PET-OMat-S+D3(BJ) (machine-learned potential) gives AlBr3 [C2/m] a mean atomic volume of 27.1 Å³/atom. In experiments on AlBr3 (P21/c), the volume is 34.16 Å³/atom (293 K, diffraction).
r2SCAN meta-GGA predicts that Mn substituting for Cu (site 2 of 2) in Y2Cu2Te [P-6m2] (12.5% Mn) has a unit cell dimension a of 4.127 Å, a c of 7.944 Å, a ⟨d⟩ from the doped site to its 3 NNs of 2.407 Å and a relative change in volume per atom of 1.173 %.
rVV10 gives Sn4Al2Cu3Ag6 [C2/m, no. 12] a near-Fermi-level density of states (DOS, window half-width ≈ 0.4 eV) of 0.385 states/eV per atom.
r2SCAN meta-GGA gives the (110) Co3Rh surface [P4/mmm, no. 123] (3.6 Å film) a magnetic moment per atom of 1.78 Bohr magnetons per atom.